Calculated properties

compound, symmetry, case, lab value, method, result
Zn2Ga10SiAs2Te13, P1, -, -, r2SCAN, V/N 30.0 Å³ per atom
LiAgS, R-3m, -, -, r2SCAN+D4, V/N 17.3 Å³ per atom
OsBe, P-6m2, -, -, r2SCAN, net spin moment 0.00 μB per atom
Cu5Zn3FeS9, P31m, (10-10) surface plane, -, r2SCAN, E_surf 0.54 J m-2
SrPt2S3, P4_12_12, -, -, r2SCAN, mass density 6.87 g/cm³; cohesive energy of the solid 4.77 eV/atom
Sc3N2, P-3m1, -, -, PBEsol, electrical resistivity of a square nanowire 8 nm wide at 300 K 25.3 uOhm cm
NaCuF2, R-3m, -, -, HSE06+D3, computed smallest direct gap 4.97 eV; mass density 3.73 g/cm³; formation energy with respect to competing phases 137 meV per atom
Cd2AsI, I-42d, (110) surface plane, -, r2SCAN+rVV10, E_surf 0.37 J m-2
GaZr7N8, Fm-3m, -, -, r2SCAN, net spin moment 0.00 μB per atom
Cs2CuNbTe4, Pca21, -, -, r2SCAN, bulk modulus B0 13 GPa
nevskite (bismuth monoselenide), P-3m1, -, BiSe (Fm-3m): volume = 26.87 Å³/atom (diffraction), rev-vdW-DF2, V/N 30.0 Å³ per atom
Ac2CuSbTe5, Pnma, -, -, r2SCAN, shear modulus G 17 GPa; Young's modulus of elasticity 43 GPa
LaSiBO5, P31, -, -, r2SCAN, computed bandgap energy 5.19 eV
InI, Fm-3m, -, -, r2SCAN+rVV10, bulk modulus B0 18 GPa
AlNbO3, C2/m, -, -, r2SCAN, fraction of the positive contribution to thermal expansion canceled by modes with negative Grüneisen parameters at 300 K (r2SCAN) 4 %; fully quasi-harmonic mean linear thermal expansivity at T = 300 K computed with r2SCAN 3.6 10⁻⁶/K
LaAlN2, Pna21, -, -, HSE06, computed bandgap energy 2.89 eV